First-principles data

Within HSE06@PBE, the (100) facet of Ga₃PAsSb in Imm2 (8.2 Å film) is found to have a calculated E_g of 1.25 eV.
Within GGA-PBE, the (100) facet of ordered Si₀.₅Ge₀.₅ in Pnma (13.1 Å film, hydrogen-capped) is found to have a calculated E_g of 0.50 eV. As measured, Si0.5Ge0.5 (alloy, amorphous) has an optical gap of 1.43 eV (film, hydrogenated a-Si,Ge:H, about 50 at.% Ge, magnetron sputtered, Tauc plot).
Within r²SCAN+D4, the (0001) surface of LuAl3 in P63/mmc (9.2 Å film) is found to have a calculated E_g of 0.00 eV. Measurements on bulk LuAl3 (Pm-3m) find a band gap of 0 eV (a metal, no gap).
A sheet of BiSbSe2Te in R-3m (3 layers) was studied in PBE+D3(BJ), where its calculated E_g equals 0.44 eV. In experiments on bulk BiSbSe2Te (tetradymite solid solution, R-3m), the band gap is 0.3 eV (77 K, scanning tunneling spectroscopy).
TiF₂Cl₂ in Cmmm was studied in PBE0, where its calculated E_g equals 3.28 eV.
The (100) facet of ZnNaP in P4/nmm (12.0 Å film) was studied in HSEsol, where its calculated E_g equals 1.47 eV.
Within DFT-LDA, the (110) facet of FeMn in P4/mmm (6.9 Å film) (remark: doubtful) is found to have a calculated E_g of 0.00 eV.
Within GGA-PBE, the (11-20) surface of InGaAlAs3 in P3m1 (8.2 Å film) is found to have a calculated E_g of 1.09 eV.
Within HSE06@PBE, the (10-10) facet of 2H-SiC (13.3 Å film, hydrogen-capped) is found to have a calculated E_g of 3.58 eV. Measurements on bulk SiC (2H, P63mc) find a band gap of 3.33 eV (indirect).
The (110) facet of chalcopyrite AlAgS₂ in I-42d (4.0 Å film) was studied in HSE06 hybrid DFT, where its calculated E_g equals 3.79 eV. Experiment gives bulk AlAgS2 (I-42d) a band gap of 3.13 eV (single crystal, room-temperature gap).
Within HSE06 hybrid DFT, the (010) facet of SnS in Pnma (4.0 Å film) is found to have a calculated E_g of 1.83 eV. When bulk SnS (orthorhombic, Pnma) is measured, the band gap is 1.09 eV (300 K, direct).
Within r2SCAN meta-GGA, the (11-20) facet of GaLiAsI in R3m (8.3 Å film) is found to have a calculated E_g of 1.65 eV.
Within DFT-LDA, ordered Zr₀.₅Ti₀.₅O₂ in I4₁/a is found to have a calculated E_g of 3.19 eV. Experiment gives Zr0.5Ti0.5O2 (alloy, Pbcn) a band gap of 3.65 eV (diffuse reflectance at room temperature).
Within r2SCAN meta-GGA, the (001) surface of ZrNi4As2 in P42/mnm (9.3 Å film) is found to have a calculated E_g of 0.00 eV.
Within HSE06 hybrid DFT, the (110) facet of rocksalt SnTe (6.8 Å film) is found to have a calculated E_g of 0.00 eV. In experiments on bulk SnTe (NaCl type, Fm-3m), the band gap is 0.18 eV (at L).
A (010)-cut slab of Ga₂Se₃ (about 12 Å thick) was studied in PBE0@PBE, where its calculated E_g equals 2.85 eV.
Within HSE06@PBE, the (010) facet of SnSi₂Ge₃ in Imm2 (12.1 Å film, hydrogen-capped) is found to have a calculated E_g of 1.17 eV.
La3ScO6 in R3 was studied in PW91, where its calculated E_g equals 4.02 eV.
The (100) facet of cristobalite-type BAsO₄ in I-4 (4.5 Å film) was studied in GGA-PBE, where its calculated E_g equals 2.84 eV.
A two-dimensional (2D) nanosheet of MoWSe₃Te in Pmn2₁ (2 layers) was studied in HSEsol, where its calculated E_g equals 1.38 eV.
Within GGA-PBEsol, GaInS₃ in C2/m is found to have a calculated E_g of 0.74 eV. Measurements on GaInS3 (P61) find a band gap of 2.73 eV (imaging spectroscopic ellipsometry).
A two-dimensional (2D) nanosheet of VBiC₂ in P6₃mc (3 layers) was studied in optB86b-vdW, where its calculated E_g equals 0.00 eV.
A (010) film of Ta2O5 (about 13 Å thick, with Se for the outermost O) was studied in HSE03, where its calculated E_g equals 0.00 eV.
Na₆S₅O in P31m was studied in GGA-PBEsol, where its calculated E_g equals 0.91 eV.